Simulation summary

When the (010) surface of Mg2 S3 Te3 Zn4 [#8] (film thickness 12.4 Å) is calculated with PBEsol+D3(BJ), the electron affinity is 3.79 eV.

We ran PBEsol+U on the (001) surface of TiO2 (titanium dioxide) [#62] (film thickness 18.0 Å) and found that its calculated smallest direct gap is 3.074 eV. When bulk TiO2 (anatase, I41/amd) is measured, the smallest direct gap is 3.98 eV (experiment quoted from earlier work).